Simulation summary

monoclinic Nb₃Se₁₀V (space group No. 6) was studied in DFT-PBEsol, where its energy of formation equals -0.46 eV per atom.

ScPd3B (space group Pm-3m) was studied in PET-OMat-S (machine-learned potential), where its energy of formation equals -0.54 eV per atom.

Within DFT (LDA), monoclinic O₄TaY (space group No. 4) (remark: doubtful: it includes the strain energy of another functional's geometry) is found to have an energy of formation of -3.60 eV per atom. In the lab, O4TaY (M' monoclinic, P2/c) shows a formation enthalpy of -2067 kJ/mol, or -3.571 eV/atom (powder, 298 K, oxide melt solution calorimetry with literature oxide enthalpies).

Within DFT (r2SCAN), monoclinic BaF₆Te (space group No. 12) is found to have an energy of formation of -2.91 eV per atom.

Within DFT (r2SCAN), FeCoGa (space group P3m1) (remark: doubtful: it includes the strain energy of another functional's geometry) is found to have an energy of formation of -0.11 eV per atom.

orthorhombic In₅P₂Sb₃ (space group No. 71) was studied in mBEEF (remark: doubtful: it includes the strain energy of another functional's geometry), where its energy of formation equals 0.05 eV per atom.

orthorhombic B₄O₇Zn (space group No. 63) was studied in vdW-DF-C09 (remark: doubtful: it includes the strain energy of another functional's geometry), where its energy of formation equals -2.51 eV per atom.

Within vdW-DF-C09, orthorhombic AlCuO₂ (space group No. 33) (remark: doubtful: it includes the strain energy of another functional's geometry) is found to have an energy of formation of -1.98 eV per atom.

CsNa2As (space group R-3m) was studied in hybrid DFT (HSE06), where its energy of formation equals -0.41 eV per atom.

rhombohedral CdHg₄Se₂Te₃ (space group No. 160) was studied in hybrid DFT (HSE06) (remark: doubtful: it includes the strain energy of another functional's geometry), where its energy of formation equals -0.35 eV per atom.

hexagonal I₃Np (space group No. 176) was studied in PET-OMat-S+D3(BJ) (machine-learned potential) (remark: not the ground state), where its energy of formation equals -1.10 eV per atom. As measured, I3Np (Cmcm) has a formation enthalpy of -1.3277 eV/atom (single crystal, 298 K).

rhombohedral Ni₃Ti (space group No. 166) was studied in PET-OMat-S (machine-learned potential), where its energy of formation equals -0.48 eV per atom. As measured, Ni3Ti (P63/mmc) has a formation enthalpy of -138.8 kJ/mol (298 K).

rhombohedral Al₄Ga₃InSb₈ (space group No. 160) was studied in MACE-MPA-0+D3(BJ) (machine-learned potential), where its energy of formation equals -0.08 eV per atom.

Cd4SnSe5 (space group I4/mmm) was studied in MACE-MPA-0 (machine-learned potential), where its energy of formation equals -0.48 eV per atom.

Within hybrid DFT (HSE06), Ta2In3 (space group P4/m) is found to have an energy of formation of 0.20 eV per atom.

tetragonal Au₂CdSe₄Si (space group No. 121) was studied in DFT (r2SCAN), where its energy of formation equals -0.28 eV per atom.

Within hybrid DFT (HSE06), Fe6PtPdNi2 (space group P4mm) is found to have an energy of formation of -0.26 eV per atom.

tetragonal Cd₂GaLiSe₄ (space group No. 82) was studied in DFT-PBEsol, where its energy of formation equals -0.72 eV per atom.

Within r2SCAN+D3(BJ), triclinic C₈H₆ClN (space group No. 2) is found to have an energy of formation of -0.05 eV per atom.

Within optPBE-vdW, rhombohedral Hg₂MgTe₄Zn (space group No. 160) (remark: doubtful: it includes the strain energy of another functional's geometry) is found to have an energy of formation of -0.21 eV per atom.

Within DFT (r2SCAN), tetragonal Rh₂W (space group No. 139) is found to have an energy of formation of -0.16 eV per atom.

Within hybrid DFT (HSE06), tetragonal Mg₃Pt₁₂W (space group No. 123) (remark: doubtful: it includes the strain energy of another functional's geometry) is found to have an energy of formation of -0.62 eV per atom.

Ru4NiCu5 (space group P3m1) was studied in hybrid DFT (HSE06) (remark: doubtful: it includes the strain energy of another functional's geometry), where its energy of formation equals 0.24 eV per atom.

Within DFT-PBEsol, trigonal CrGaPt (space group No. 156) (remark: doubtful) is found to have an energy of formation of -0.24 eV per atom.